Calculated properties

## Al6C3N2 (R-3m), at 12 GPa
SCAN+rVV10 results
volume per atom: 10.5 Å^3/atom
measured: Al6C3N2 (R-3m) at ambient pressure: volume = 11.08 Å³/atom (diffraction)

## Rb2Pt4SeS5 (Cm)
DFT-HSE06 results
computed band gap E_g: 2.10 eV

## VW3Te8 (P-6m2, no. 187)
DFT-HSE06 results
largest local magnetic moment (spin contribution): 1.454 μB

## ZrZnPbAl (Pmmm)
DFT-r2SCAN results
K_0: 89 GPa

## C2H4N2Te2 (P21/c)
GW (G0W0@HSE06) results
computed band gap E_g: 2.75 eV

## Zr2N2O (I4/mmm), +1% biaxial strain in the (100) plane
DFT-PBEsol results
E(ε) − E(0): 1.876 meV atom⁻¹
average in-plane normal stress (+ tensile, − compressive): 1.815 GPa

## AlPt12Si3 (P4/mmm, no. 123)
DFT-r2SCAN results
E_form: -0.43 eV atom⁻¹

## Hf3VSe7Te (P3m1)
rev-vdW-DF2 results
average DOS within approximately ±0.4 eV of the Fermi level: 0.319 states/eV per atom
spin polarisation in the vicinity of the Fermi level: 48.63 %
largest local magnetic moment (spin contribution): 1.269 μB

## ordered WTe1.75S0.25 (Pm, no. 6)
rVV10 results
volume per atom: 26.1 Å^3/atom

## C13H10N4O5 (C2, no. 5), under biaxial strain of +3% in the (010) plane, other dimensions fixed
rVV10 results
remark: doubtful
reciprocal of the direction-averaged inverse hole effective mass: 4.979 mₑ

## C19H14F6N2 (P-1, no. 2)
rVV10 results
remark: doubtful: the cell isn't fully relaxed
reciprocal of the direction-averaged inverse hole effective mass: 4.934 mₑ

## Ti2GaCuO6 (R3, no. 146)
DFT-PBEsol results
volume per atom: 10.1 Å^3/atom

## Pd5YSe (P4/mmm, no. 123), uniaxial strain ε = +3% along [001]
AM05 results
average DOS within approximately ±0.2 eV of the Fermi level: 0.465 states/eV per atom

## Ta2BaAs2O11 (R-3m, no. 166)
DFT-r2SCAN results
remark: doubtful
reciprocal of the direction-averaged inverse hole effective mass: 1.572 mₑ

## Cu2Ta (I4/mmm, no. 139)
DFT-r2SCAN results
volume per atom: 13.7 Å^3/atom

## CH8N4O4S (P-1)
r²SCAN+D3(BJ) results
computed smallest direct gap: 5.887 eV